First-principles data

LDA run on rocksalt indium monoarsenide(001) (space group Fm-3m), thickness t = 17.3 Å (remark: doubtful: it includes the strain energy of another functional's geometry) finished: surface energy γ = 0.5 J m-2; vs expt.: InAs (F-43m): surface energy 0.43 J/m² (single crystal, (110) face, indentation)
PET-OMat-S (machine-learned potential) run on MoGeSi(100) (space group I4mm), thickness t = 4.9 Å finished: surface energy γ = 2.0 J m-2
PBE run on layered lithium cobalt dioxide(11-20) (space group R-3m), thickness t = 5.7 Å finished: mean nearest-neighbour (NN) spacing = 1.886 Å, extent of the slab's atomic coordinates along the surface normal = 4.141 Å, shortest interatomic distance = 1.858 Å
HSE06 run on Cd3CoS4 (space group Amm2) finished: theoretical band gap = 2.3 eV
PBE+D3(BJ) run on AuSbS2 (space group P4mm), 2D sheet, 2-layer stack finished: mean nearest-neighbour (NN) spacing = 2.499 Å, thickness between the outermost atoms = 5.096 Å, mean interlayer d-spacing = 3.803 Å
LDA run on Co3Al8 (space group C2/m), (100) surface, 12.1 Å film finished: surface energy γ = 1.1 J m-2
PBE run on Hf10CuSn7 (space group P-31m), Sn_Hf× (14-fold site), 36-atom simulation cell finished: average outward relaxation of the first-neighbor shell around the defect = 0.023 Å, largest host-atom relaxation distance = 0.124 Å
PBE+D3(BJ) run on GaAlTe2 (space group P3m1) finished: CBM effective mass = 0.35 mₑ
PBEsol run on YPtGa(10-10) (space group P-62m), thickness t = 18.9 Å finished: density of states within about 0.2 eV of the Fermi energy = 0.700 states/eV per atom
PBE+D3(BJ) run on TiSnS4 (space group P2/m), Nb substituting for Ti, 1 in 4 finished: length of lattice vector a = 5.625 Å, unit-cell parameter b = 3.508 Å, c-axis lattice parameter = 6.291 Å, average of the 6 shortest interatomic distances from the doping site = 2.470 Å, change in cell volume per atom = 1.345 %
PBE+D3(BJ) run on Ga2TeSe (space group P3m1) finished: theoretical band gap = 0.3 eV; vs expt.: GaTe0.5Se0.5 (alloy, monoclinic, C2/m): band gap 1.8 eV (nanostructure, photoluminescence)
Stillinger-Weber (force field) run on Hg2ZnCdTe4 (space group I-42m) finished: volume = 32 Å^3/atom
LDA run on fluorite SrF2 (space group Fm-3m) finished: volume = 15 Å^3/atom; vs expt.: volume 16.26 Å³/atom (diffraction)
HSE06@PBE run on KNa2SbS4(001) (space group I-42m), thickness t = 3.9 Å finished: theoretical band gap = 3.5 eV
LDA run on arsenopyrite-type cobalt diantimonide(001), thickness t = 11.5 Å (remark: doubtful) finished: density of states within about 0.2 eV of the Fermi energy = 0.630 states/eV per atom
HSE06 run on Al4PAs3 (space group Amm2), V_Al× (next to 2 As and 2 P), 32-atom simulation cell (remark: doubtful: the moment doesn't fit the electron count, so bands are partly filled on this k-mesh) finished: theoretical maximum gap around the Fermi energy = 1.278 eV, theoretical occupied-unoccupied gap = 0.000 eV, total spin magnetic moment of the cell = 1.5 μ_B, maximum local spin moment = 0.209 μ_B
PBE+D3(BJ) run on LiZnP (space group F-43m) finished: theoretical band gap = 1.3 eV; vs expt.: band gap 2.04 eV (optical measurement at room temperature)
PBEsol run on WMo (space group Cmme), (010) surface, 6.7 Å film finished: theoretical band gap = 0.0 eV
r²SCAN run on LaAlH6 (space group R-3m) (remark: doubtful: it includes the strain energy of another functional's geometry) finished: formation enthalpy = -0.4 eV/atom
r²SCAN+rVV10 run on Pt4SSe7, Sb_Pt (site 1 of 3) in a sheet, 1 in every 8 substituted (remark: doubtful) finished: total spin magnetic moment of the cell = 1 μ_B
r²SCAN+rVV10 run on niobium monophosphide(110) (space group I41md), thickness t = 7.0 Å finished: work function φ = 3.9 eV
r²SCAN run on Mg2Zn3S5 (space group Cm), Mg_Zn× (site 3 of 3), 30-atom simulation cell finished: theoretical maximum gap around the Fermi energy = 3.100 eV, theoretical occupied-unoccupied gap = 3.100 eV
PBE run on CaSrO4(100) (space group I422), thickness t = 4.9 Å finished: theoretical lowest direct band-gap energy E_dir = 2.433 eV
LDA run on CoNiIn2(110) (space group P4/mmm), thickness t = 6.5 Å finished: surface energy γ = 1.3 J m-2